PBEsol gives Ta3W (P4/mmm) a computed band gap of 0.00 eV. HSE06 gives Mg3SeO2 (Cmc21) a computed band gap of 3.60 eV. r2SCAN+D3(BJ) gives Rb2Na2MgZn3As4 (Fmm2) a computed band gap of 0.75 eV. HSE12s predicts that Ba<sub>2</sub>CaSb<sub>2</sub> (#164) has a computed band gap of 0.61 eV. r2SCAN+SOC predicts that GeSSe (#10) has a computed band gap of 0.18 eV. HSE06 predicts that BeSeO4 (I-4) has a computed band gap of 6.64 eV. MS-PBEl gives InO<sub>4</sub>W (#65) (+2% (001) biaxial strain) a computed band gap of 0.00 eV. HSE06 predicts that Li<sub>3</sub>O<sub>4</sub>P (#215) has a computed band gap of 6.96 eV. Experiment gives Li3O4P (Pnma) an optical gap of 8.37 eV (single crystal, 78 K, optical absorption edge at K = 100 cm-1). r²SCAN predicts that SiSn (Cm) has a computed band gap of 0.00 eV. HSE06 gives Ga<sub>3</sub>LaSc<sub>2</sub> (#123) (-1.6% (001) biaxial strain) a computed band gap of 0.00 eV. GFN1-xTB (tight binding) predicts that Ge5Si3 (R3m) (-1.2% uniaxial strain along [11-20]) has a computed band gap of 0.22 eV. DD-RSH-CAM predicts that ordered ScSi<sub>0.5</sub>Ge<sub>0.5</sub>Te<sub>3</sub> (#146) has a computed band gap of 1.27 eV.